DFT results

Within DFT-r2SCAN, hexagonal CoPtCu6 intermetallic (P-6m2, #187) (lattice fixed to that of CoPtNi6) is found to have a total magnetic moment per atom of 0.21 μ_B/atom. Within DFT-PBEsol, tetragonal scandium manganese carbide ScMnC2 (P4/nmm, #129) is found to have a total magnetic moment per atom of 0.26 μ_B/atom. Within TM, rhombohedral barium strontium ruthenium sulfide Ba2SrRuS6 (R-3, #148) is found to have a total magnetic moment per atom of 0.36 μ_B/atom. monoclinic CoNi5 intermetallic (C2/m, #12) (-2% isotropic strain within the (001) plane) was studied in DFT-PBEsol, where its total magnetic moment per atom equals 0.77 μ_B/atom. Within DFT-PBEsol, tetragonal AgEuTeF (P4/nmm, #129) (+3% uniaxial strain parallel to [110]) is found to have a total magnetic moment per atom of 1.75 μ_B/atom. tetragonal Sc4TiCd5 intermetallic (P4/mmm, #123) was studied in rev-vdW-DF2, where its total magnetic moment per atom equals 0.12 μ_B/atom. Within DFT-r2SCAN, tetragonal VLaNO (P4/mmm, #123) is found to have a total magnetic moment per atom of 0.00 μ_B/atom. Within DFT (LDA), NbMoO5 (Amm2) (at 2 GPa) is found to have a total magnetic moment per atom of 0.03 μ_B/atom. Mn5ZnGa4 (P4/mmm) (+2.4% biaxial strain in the (001) plane, other dimensions held) was studied in SOGGA11, where its total magnetic moment per atom equals 1.21 μ_B/atom. tetragonal copper iron sulfide CuFeS2 (I-4, #82) was studied in DFT-r2SCAN, where its total magnetic moment per atom equals 0.00 μ_B/atom. tetragonal ZrMn2Cu3 intermetallic (P4/mmm, #123) was studied in DFT-PBEsol, where its total magnetic moment per atom equals 0.00 μ_B/atom. rhombohedral CoPb2TeO6 (R-3, #148) (+2.4% uniaxial strain parallel to [0001]) was studied in DFT-PBEsol, where its total magnetic moment per atom equals 0.30 μ_B/atom. Within DFT-PBEsol, UBi (Pm-3m) is found to have a total magnetic moment per atom of 1.45 μ_B/atom. Co4AuGa5 (P4/mmm) was studied in DFT-r2SCAN, where its total magnetic moment per atom equals 0.21 μ_B/atom. Within DFT-PBEsol, Sr2LaRuO6 (P-1) is found to have a total magnetic moment per atom of 0.30 μ_B/atom. trigonal MnBa3Sb2O6 (P-3m1, #164) (external pressure of 3 GPa) was studied in r²SCAN+rVV10, where its total magnetic moment per atom equals 0.37 μ_B/atom. rhombohedral Co3AsO8 (R-3m, #166) (external pressure of 5 GPa) was studied in DFT-r2SCAN, where its total magnetic moment per atom equals 0.17 μ_B/atom. Within DFT-PBEsol, cubic Mn2CoAl intermetallic (F-43m, #216) (-1.5% isotropic strain within the (110) plane) (remark: doubtful) is found to have a total magnetic moment per atom of 0.50 μ_B/atom. When Mn2CoAl (F-43m) is measured, the net moment is 0.482 μB/atom (on a polycrystal). rhombohedral sodium lithium molybdenum fluoride NaLi2MoF6 (R-3, #148) was studied in WC, where its total magnetic moment per atom equals 0.30 μ_B/atom. Within BEEF-vdW, tetragonal CrGeAl2 (I4/mmm, #139) (external pressure of 20 GPa) is found to have a total magnetic moment per atom of 0.00 μ_B/atom. cubic cobalt aluminum silicide Co2AlSi (Fm-3m, #225) (ferromagnetic (111) sheets with alternating magnetization) was studied in OFR2, where its total magnetic moment per atom equals 0.00 μ_B/atom. Within PBEsol+SOC, MoTlO4 (Cmmm) is found to have a total magnetic moment per atom of 0.15 μ_B/atom. Within AM05, monoclinic chromium tungsten titanium carbide Cr3WTi2C6 (C2/m, #12) is found to have a total magnetic moment per atom of 0.32 μ_B/atom. trigonal rubidium chromium vanadium chloride RbCrVCl6 (P312, #149) was studied in DFT-PBEsol, where its total magnetic moment per atom equals 0.67 μ_B/atom. hexagonal manganese iodide MnI3 (P63/mcm, #193) was studied in DFT-HSE06, where its total magnetic moment per atom equals 1.00 μ_B/atom. Within AM05, rhombohedral chromium nickel telluride CrNi3Te4 (R3m, #160) (120° spin-spiral state) is found to have a total magnetic moment per atom of 0.00 μ_B/atom. tetragonal thulium palladium platinum antimonide Tm2PdPtSb2 (P-4m2, #115) was studied in DFT-r2SCAN, where its total magnetic moment per atom equals 0.59 μ_B/atom. rhombohedral Pt2Co4Pd intermetallic (R3m, #160) was studied in DFT-r2SCAN, where its total magnetic moment per atom equals 1.21 μ_B/atom. Within DFT-r2SCAN, orthorhombic CoAg5 intermetallic (Cmmm, #65) (remark: not the ground state) is found to have a total magnetic moment per atom of 0.32 μ_B/atom. Within DFT-HSE06, tetragonal FeCu3 intermetallic (I4/mmm, #139) is found to have a total magnetic moment per atom of 0.86 μ_B/atom. Within DFT-r2SCAN, cubic ScIrCoSn intermetallic (F-43m, #216) is found to have a total magnetic moment per atom of 0.27 μ_B/atom. tetragonal LuMn2Sn2 intermetallic (I4/mmm, #139) (lattice fixed to that of LuMn2Ge2) was studied in SCAN+rVV10, where its total magnetic moment per atom equals 0.92 μ_B/atom.